Simulation summary

According to r2SCAN, trigonal Li₂O₃Ti [P3₁12] has a mean atomic volume of 8.5 Å3/atom. When Li2O3Ti (C2/c) is measured, the volume is 8.86 Å³/atom (diffraction). According to r2SCAN, orthorhombic B₇Co₅Ni₃ [Pmm2] has a net spin moment of 0.00 Bohr magnetons per atom. According to HSE06, tetragonal DyF₄Tl [P4/mmm] (remark: 4f levels left out) has a computed energy gap of 4.32 eV. At the r2SCAN level, monoclinic BeLi₂O₄Ti [Pc] shows a mean atomic volume of 9.7 Å3/atom.